Computed values

Within PBEsol, from the optical spectrum, Au4Sn5 [R3m] (wavelength: 633, thickness: 10) is found to have a plasma frequency of the conduction electrons of 6.63 eV.

BeLaSi3Th [Pmm2] was studied in linear response in PBEsol, where its electron-phonon coupling constant λ equals 0.32.

BiSbI6 [P312] was studied in r2SCAN+D4, where its magnetic moment equals 0.0 Bohr magnetons per atom.

Ac2CsCuS3Se [Cmcm] was studied in r2SCAN, where its calculated band gap E_g equals 1.6 eV.

CuLaPbS3 [Cmcm] was studied in r2SCAN+rVV10, where its ΔE_f equals -1.3 eV per atom.

KGaO2 [Ima2] was studied in r2SCAN, where its mean atomic volume equals 15 Å^3/atom. Experiment gives KGaO2 (Pbca) a volume of 15.07 Å³/atom (diffraction).

Cu4Ru4Ti7 [I4/mmm] was studied in PBE, where its calculated band gap E_g equals 0.0 eV.

CaN8 [I4/mmm] was studied in r2SCAN, where its ΔE_f equals -0.2 eV per atom.

O6Sb2W [Pc] (gap: HSE06, wavelength: 1310, thickness: 500) was studied in r2SCAN with independent particles and HSE06's gap, at 1310 nm, where its refractive index n at 1310 nm (below the direct band gap) equals 2.32 and its Δn at 1310 nm (for hν < direct E_g) equals 0.154.

BiBr2F [Pmmn] was studied in HSE06+D3, where its calculated minimum direct energy gap equals 3.40 eV, its ρ equals 6.31 g/cm3 and its energy above the convex hull of competing phases equals 54 meV atom⁻¹.

BiRhY [F-43m] was studied in linear response in PBEsol, where its electron-phonon coupling constant λ equals 0.53.

Ruddlesden-Popper Ba2S4Zr was studied in HSE06, where its calculated minimum direct energy gap equals 1.55 eV and its ρ equals 4.21 g/cm3.

Within self-consistent phonons (a learned potential corrected by r2SCAN, on DFT's structure as the potential relaxed it when warm), CuScTe2 [R3m] (temperature: 300) is found to have a minimum static SCPH frequency in the supercell at room temperature with a machine-learned potential corrected to r2SCAN of 30 cm⁻¹, a static frequency of the softest cell-doubling mode at room temperature (SCPH, r2SCAN-corrected potential) of 30 cm⁻¹, a static frequency of the lowest Γ-point optical phonon at room temperature from SCPH with an r2SCAN-corrected potential of 64 cm⁻¹, a static frequency of the lowest zone-center optical phonon, if polar, at room temperature (SCPH, r2SCAN-corrected potential) of 64 cm⁻¹, a degree of anharmonicity at room temperature (SCPH, machine-learned potential corrected to r2SCAN) of 0.27 and a volume at room temperature from SCPH with an r2SCAN-corrected machine-learned potential of 26.71 Å^3/atom.

S3ScY [Cmcm] was studied in r2SCAN+rVV10, where its maximum eigenvalue of the hole effective-mass tensor equals 1.16 m_0, its energy separation between the highest and second-highest valence bands at the VBM k-point equals 0.36 eV, its minimum CB to CB+1 separation ΔE_min around the CBM equals 0.70 eV and its minimum VB1–VB2 splitting over states near the VBM equals 0.29 eV.

Within DD-r2SCANH with spin-orbit coupling, KAu(BrO3)4 [P1] is found to have a calculated band gap E_g of 5.4 eV.

Within r2SCAN, Mg4Sb2SrTe2 [R-3m] is found to have a CBM effective mass of 0.38 m_0.

Within HSE06, MoO2S [Amm2] is found to have a calculated minimum direct energy gap of 0.63 eV.

Within HSE06, antifluorite SiSr2 is found to have an electronic contribution to the dielectric constant of 8.98, a lowest Γ-point optical vibrational wavenumber of 122 cm⁻¹ and a top of the phonon spectrum at Γ with the LO–TO correction applied of 243 cm⁻¹.

Within r2SCAN, for the best-conducting or the mean polarisation, CCdTi2 MAX phase (remark: above a zero of ε1 at 1.41 eV that is too damped to count) is found to have a lowest plasmon energy (best-conducting or mean polarization) of 12.45 eV.

SrCa2(O2)3 [C2] was studied in r2SCAN, where its ρ equals 3.59 g/cm3, its energy above the convex hull of competing phases equals 25 meV atom⁻¹ and its crystal binding energy relative to isolated atoms equals 4.67 eV per atom.

AlCu2GaTe4 [I-42m] was studied in r2SCAN, where its mean atomic volume equals 27 Å^3/atom.

Ge2Nb [Fddd] was studied in r2SCAN, where its mean atomic volume equals 16 Å^3/atom.

Within r2SCAN, ScTcY2 [Pnma] is found to have a ρ of 5.25 g/cm3, an energy above the convex hull of competing phases of 52 meV atom⁻¹, a crystal binding energy relative to isolated atoms of 4.71 eV per atom and a N(E_F) of 0.83 per eV per atom.

Within r2SCAN, H4Pd4RhSc [Cmmm] is found to have a 300 K resistivity of 8-nm-wide square nanowires calculated with the r²SCAN functional of 64.2 μΩ·cm.